Computed values

formula & space group & theory & result & lab value \\
\hline
Sr$_{2}$GaAsSe$_{5}$ & Cmc2$_{1}$ & r2SCAN + SOC & valence-band spin splitting Δ$_{v}$ 32 meV; conduction-band spin splitting 0.00 meV; spin-splitting coefficient α for conduction electrons 0.18 eV Å & - \\
ordered LaCu$_{2}$In$_{0.5}$Al$_{1.5}$ & P$\bar{4}$m2 & r²SCAN & L* 76; CIELAB a* (+ red, − green) 1; CIE b* -2; C* 2 & - \\
CaCu2ZnGa & Imm2 & r²SCAN & unsigned quadrupole coupling constant (QCC) of Zn 3.35 MHz; highest Zn NQR frequency 0.983 MHz; principal EFG component V$_{zz}$ at the Ga site -0.73 ×10²¹ V/m²; Ga quadrupolar asymmetry parameter η$_{Q}$ 0.46; unsigned quadrupole coupling constant (QCC) of Ga 3.03 MHz; highest Ga NQR frequency 1.57 MHz & - \\
Nb$_{2}$Ni$_{9}$Ga & P4/mmm & r²SCAN & mean interband ε″ (800–2500 nm) 46 & - \\
BaScMgPt2 & I-4m2 & r²SCAN & distance between the nearest magnesium and platinum atoms 2.72 Å; distance between the nearest scandium and platinum atoms 2.72 Å; distance between the nearest barium and platinum atoms 3.43 Å & - \\
cobalt (Co) & Im$\bar{3}$m & r²SCAN & abs. cross section per particle volume (small sphere in water, 400–700 nm) 17 μm²/μm³; abs. cross section per particle volume (small sphere in water, 700–1350 nm) 2.3 μm²/μm³ & - \\
Ca$_{2}$SnSe$_{3}$ & Immm & r2SCAN+rVV10 & Bader volume averaged over Ca sites 14.0 Å3; Bader volume averaged over Sn sites 23.3 Å3; Bader volume averaged over Se sites 35.7 Å3 & - \\
Hf$_{2}$GaC & P6$_{3}$/mmc & r²SCAN & shear modulus μ 110 GPa; Young's modulus 265 GPa; ν 0.21; calculated density 11.2 g/cc; bulk modulus (K) 150 GPa; Ranganathan–Ostoja-Starzewski anisotropy index 0.04 & - \\
Sc4Ni3 & C2/m & r²SCAN & wavelength at the reflectance minimum 450 nm; reflectivity at the dip 44 % & - \\
Sr5In2Sn & I4/mcm & r²SCAN & formation energy per atom -0.55 eV atom⁻¹ & - \\
CaCu$_{9}$Sn$_{2}$ & P4/mbm & r²SCAN & principal EFG component V$_{zz}$ at the Ca site -1.35 ×10²¹ V/m²; Ca quadrupolar asymmetry parameter η$_{Q}$ 0.00; unsigned quadrupole coupling constant (QCC) of Ca 1.33 MHz; highest Ca NQR frequency 0.285 MHz; principal EFG component V$_{zz}$ at the Sn site -4.84 ×10²¹ V/m²; Sn quadrupolar asymmetry parameter η$_{Q}$ 0.72 & - \\
HfVCr & Imma & r²SCAN & per-atom electron population of the occupied Hf(5d) states 3.1; DOS-weighted average of E − E$_{F}$ over occupied Hf 5d states -1.39 eV; per-atom electron population of the occupied V(3d) states 3.9; DOS-weighted average of E − E$_{F}$ over occupied V 3d states -1.17 eV; per-atom electron population of the occupied Cr(3d) states 5.1; DOS-weighted average of E − E$_{F}$ over occupied Cr 3d states -1.68 eV & - \\
Sc6AuAs2Se3 & C2/m & r²SCAN & elastic constant C$_{11}$ 174 GPa; elastic constant C$_{12}$ 35.4 GPa; elastic constant C$_{13}$ 42.8 GPa; elastic constant C$_{22}$ 151 GPa; elastic constant C$_{23}$ 77.5 GPa; elastic constant C$_{33}$ 140 GPa & - \\
NiRh5Al4 & P4/mmm & r²SCAN & site-projected magnetic moment of Ni 1.11 μ_B & - \\
Y$_{2}$Fe$_{3}$Sn$_{5}$ & C2/m & r²SCAN & N(E$_{F}$) with SOC 0.43 per eV per atom & - \\
MnIrS$_{3}$ & R$\bar{3}$ & r²SCAN & N(E$_{F}$) 0.30 per eV per atom & - \\
Y$_{3}$Te$_{4}$ & C2/m & r2SCAN+rVV10 & Im ε$_{inter}$ at ħω = 3 eV 7.9; Im ε$_{inter}$ at ħω = 5 eV 8.6 & - \\
PtSe2 & Cmcm & r²SCAN & bulk modulus B$_{0}$ 75 GPa & - \\
ScRuPdIn & F$\bar{4}$3m & r²SCAN & reflectance at a wavelength of 450 nm 46 %; reflectance at a wavelength of 550 nm 48 %; reflectance at a wavelength of 633 nm 46 %; reflectance at a wavelength of 650 nm 48 % & - \\
LaAu$_{5}$Ga$_{2}$ & Immm & r²SCAN & N(E$_{F}$) 0.35 per eV per atom & - \\
Mn$_{4}$GeSe$_{8}$ & R$\bar{3}$m & r²SCAN & ρλ product along the least favorable axis 37.8 ×10⁻¹⁶ Ω m²; transport spin polarization P$_{t}$ 98 % & - \\
1T'-tungsten ditelluride & P2$_{1}$/m & r2SCAN+rVV10 & L* 68; CIELAB a* (+ red, − green) 1; CIE b* -4; C* 4 & - \\
YPdAuIn & F-43m & r²SCAN & Bader volume averaged over Y sites 14.3 Å3; Bader volume averaged over Pd sites 22.0 Å3; Bader volume averaged over Au sites 24.8 Å3; Bader volume averaged over In sites 19.4 Å3 & - \\
SrCu$_{2}$GeS$_{4}$ & I$\bar{4}$2m & r²SCAN & average volume per atom 20.4 Å³/atom & SrCu2GeS4 (P32): volume = 20.81 Å³/atom (diffraction) \\
LaBi$_{3}$Ti$_{3}$O$_{12}$ & Pc & r²SCAN & ratio of bulk to shear moduli (K/G) 1.51; longitudinal wave speed c$_{L}$ 4.79 km/s; transverse speed of sound 2.84 km/s; v$_{m}$ 3.14 km/s; T$_{Debye}$ 400 K; amorphous limit of the lattice thermal conductivity 1.1 W/m-K & - \\
CrNi$_{12}$Sb$_{3}$ & P4/mmm & r²SCAN & chromium 3d density of states at the Fermi energy per eV per chromium atom 1.82; nickel 3d density of states at the Fermi energy per eV per nickel atom 0.67; antimony 5s density of states at the Fermi energy per eV per antimony atom 0.016; antimony 5p density of states at the Fermi energy per eV per antimony atom 0.32 & - \\
orange mercuric iodide & I4$_{1}$/amd & r2SCAN+rVV10 & per-atom electron population of the occupied Hg(5d) states 10; barycentre of the filled part of the Hg 5d band referenced to the valence band edge E$_{v}$ -6.26 eV; per-atom electron population of the occupied I(5p) states 5.4; barycentre of the filled part of the I 5p band referenced to the valence band edge E$_{v}$ -1.61 eV & - \\
Ag2Al2GeS6 & C2/m & r²SCAN & principal EFG component V$_{zz}$ at the Ag site -19.2 ×10²¹ V/m²; Ag quadrupolar asymmetry parameter η$_{Q}$ 0.12; principal EFG component V$_{zz}$ at the Al site 1.08 ×10²¹ V/m²; Al quadrupolar asymmetry parameter η$_{Q}$ 0.10; unsigned quadrupole coupling constant (QCC) of Al 3.83 MHz; highest Al NQR frequency 1.15 MHz & - \\
Sr$_{3}$PdCu & P2$_{1}$/m & r²SCAN & abs. cross section per particle volume (small sphere in water, 400–700 nm) 35 μm²/μm³; abs. cross section per particle volume (small sphere in water, 700–1350 nm) 9.4 μm²/μm³ & - \\
Y$_{4}$NSeS$_{2}$ & P2/m & r²SCAN & Bader volume averaged over Y sites 15.1 Å3; Bader volume averaged over N sites 18.5 Å3; Bader volume averaged over Se sites 28.7 Å3; Bader volume averaged over S sites 27.4 Å3 & - \\
γ-titanium monohydride & P4$_{2}$/mmc & r²SCAN & principal EFG component V$_{zz}$ at the Ti site 3.40 ×10²¹ V/m²; Ti quadrupolar asymmetry parameter η$_{Q}$ 0.10; unsigned quadrupole coupling constant (QCC) of Ti 20.3 MHz; highest Ti NQR frequency 4.34 MHz; principal EFG component V$_{zz}$ at the H site 0.13 ×10²¹ V/m²; H quadrupolar asymmetry parameter η$_{Q}$ 0.00 & - \\
Ag$_{2}$Mn$_{3}$Cl$_{8}$ & R$\bar{3}$m & HSE & calculated smallest direct band-gap energy E$_{g}$,dir 4.33 eV & - \\